First-principles data

Calculations on Zr2BiLiSe6 in Pmm2 with PBE0 yield a computed band gap of 1.74 eV.
Calculations on ZrHfGa2P4F2 in Imm2 (at 6 GPa) with DFT (r2SCAN) yield a volume of 18.0 Å³ per atom.
With PET-OMat-S (machine-learned potential), we obtain for Mn3Ta3Sb2 in Pmm2 a bulk modulus of 102 GPa.
Calculations on Zn7SSe6 in Imm2 (-1.2% uniaxial strain parallel to [100]) with DFT-PBEsol yield a computed smallest direct gap of 1.241 eV.
Calculations on Ge3Si in R3m with SevenNet-0 (machine-learned potential) yield a lowest optical phonon at the zone centre (negative if imaginary) of 73.34 cm⁻¹.
With DFT (r2SCAN), we obtain for Ti2PtNiGe2 in P-4m2 a volume of 16.2 Å³ per atom.
With DFT (LDA), we obtain for HfWO5 in Pmn21 (remark: doubtful) a hole mass (harmonic mean over directions) of 1.197 m_e.
With DFT-PBEsol, we obtain for In3PAs2 in P3m1 a density of 5.327 g/cm³, a mean distance to the nearest neighbour of 2.591 Å, a lattice constant a of 4.257 Å, a lattice constant c of 10.44 Å and a mean distance from the In site to its 4 nearest neighbours of 2.608 Å.
Calculations on SnSi3 in P-4m2 with DFT (LDA) yield a lowest optical phonon at the zone centre (negative if imaginary) of 101.9 cm⁻¹.
With PBE+D3(BJ), we obtain for CdHgSTe in P-4m2 an elastic constant C44 of 8.94 GPa, a Poisson's ratio (Hill average) of 0.402, a longitudinal speed of sound in a polycrystal of 3.070 km/s, a transverse speed of sound in a polycrystal of 1.242 km/s and an elastic Debye temperature of 134.4 K.
Calculations on zinc blende ZnS in F-43m with GW (G0W0 from PBE) yield a computed band gap of 3.33 eV. Experiment gives ZnS (F-43m) a band gap of 3.7 eV (295 K, optical transmission).
Calculations on TaLaSn2O6 in C2/m with hybrid DFT (HSE06) yield a computed smallest direct gap of 3.048 eV.
Calculations on W3Ni2 in P4/mmm with revTPSS (remark: doubtful: it includes the strain energy of another functional's geometry) yield a formation energy of 0.14 eV per atom.
Calculations on VLi8O6 in R-3 ((0001) plane strained biaxially by +2.25%, remaining dimensions unchanged) with DFT-PBE (remark: doubtful) yield a spin polarisation near the Fermi level of 99.69 %.
With HSE06@PBE, we obtain for orthorhombic cesium lead chloride in Pnma (same cell size and shape as CsPbBr3) a computed smallest direct gap of 4.442 eV.
With r2SCAN+rVV10, we obtain for Sn5Ge3O8 in Imm2 (+0.75% biaxial strain in the (001) plane) a hole mass (harmonic mean over directions) of 1.565 m_e, an energy relative to the unstrained cell of 1.179 meV/atom and a mean in-plane stress, positive in tension of 1.568 GPa.
Calculations on Co3Fe in P4/mmm (biaxially strained by +1% in the (001) plane) with DFT-PBEsol yield a density of states within about 0.2 eV of the Fermi level of 1.075 states/eV per atom, a mean Fermi velocity of 3.255 10⁵ m/s, a spin polarisation near the Fermi level of -59.19 %, a largest spin moment on one atom of 2.452 μB, an energy relative to the unstrained cell of 1.661 meV/atom and a mean in-plane stress, positive in tension of 2.376 GPa.
Calculations on Ga3InO6 in R3 (biaxially strained by -0.8% in the (0001) plane) with DFT-PBEsol yield a strain normal to the (0001) plane of 0.676 %.
With DFT (r2SCAN), we obtain for wurtzite GaP in P63mc a static dielectric constant of 11.1. Measurements on GaP (zincblende, F-43m) find a static permittivity of 11.1 (298 K).
Calculations on Mg6SeSTe4 in P3 with DFT (LDA) yield a volume of 29.2 Å³ per atom.
With DFT-PBE, we obtain for TiCa2GeO6 in R3 (remark: doubtful) a hole mass (harmonic mean over directions) of 2.351 m_e.
Calculations on rock salt hafnium carbide with PW91 yield a volume of 12.6 Å³ per atom.
Calculations on SnCuAg2 in Pmm2 (biaxially strained by +2% in the (001) plane) with MACE-MPA-0 (machine-learned potential) yield a volume of 18.1 Å³ per atom.
With PBE+D3(BJ), we obtain for ScBP2 in P-3m1 a density of states within about 0.2 eV of the Fermi level of 0.466 states/eV per atom.
Calculations on NiPd2RuGe2 in P-4m2 (biaxially strained by +0.5% in the (001) plane) with DFT-PBEsol yield a lattice constant a of 3.652 Å, a lattice constant c of 6.378 Å, a density of 10.11 g/cm³, a mean distance to the nearest neighbour of 2.424 Å, a shortest distance from Ru to its first shell of neighbours of 2.420 Å and a longest distance from Ru to its first shell of neighbours of 2.583 Å.
Calculations on Mn7Na6O14 in R-3 with PBE+U yield a largest spin moment on one atom of 3.920 μB.
With DFT (LDA), we obtain for CdMgNa2 in P6_3/mmc a lattice constant a of 4.998 Å, a lattice constant c of 9.508 Å, a density of 2.950 g/cm³ and a mean distance to the nearest neighbour of 3.009 Å.
With DFT (LDA), we obtain for TaVO5 in P2/m a hole mass (harmonic mean over directions) of 1.952 m_e.
Calculations on Al3InP2As2 in Pmm2 (-1.6% uniaxial strain parallel to [100]) with HSE06@PBE yield a computed band gap of 1.64 eV.
Calculations on GeSi2 in C2/m (biaxially strained by -3% in the (001) plane) with DFT-PBEsol yield an energy relative to the unstrained cell of 21.66 meV/atom and a mean in-plane stress, positive in tension of -5.672 GPa.
Calculations on rhombohedral molybdenum disulphide (at 4 GPa) with optB88-vdW (remark: without LO-TO splitting) yield a highest zone-center phonon frequency of 456 cm⁻¹. When MoS2 (P63/mmc) at ambient pressure is measured, the highest zone-centre phonon is 470 cm⁻¹ (300 K, infrared reflectivity).
With HSE06@PBE, we obtain for LuYO3 in R-3c a computed smallest direct gap of 5.321 eV.